Calculated properties

crystal; space group; system; functional; remark; result; lab value
orthorhombic C8H20BNaO4; P21212; -; r2SCAN+rVV10 and r2SCAN; signs depend on the cell's orientation; "piezoelectric stress coefficient e14 0.08 C/m2; piezoelectric stress coefficient e25 0.01 C/m2; piezoelectric stress coefficient e36 0.01 C/m2"; -
stibnite (antimony trisulfide); -; at T = 300 K; r2SCAN+rVV10; -; "lattice component of thermal conductivity (κ_l) 1.4 W/(m·K); isotopically pure lattice thermal conductivity 1.4 W/(m·K); κ_L at 100 nm grain size 1.1 W/(m·K); phonon thermal diffusivity 0.87 mm²/s; isochoric heat capacity per unit volume 1.57 MJ/(m³ K); heat-capacity-weighted anharmonic linewidth-to-frequency ratio in percent 6.2"; thermal conductivity 1.3 W/(m K) (300 K)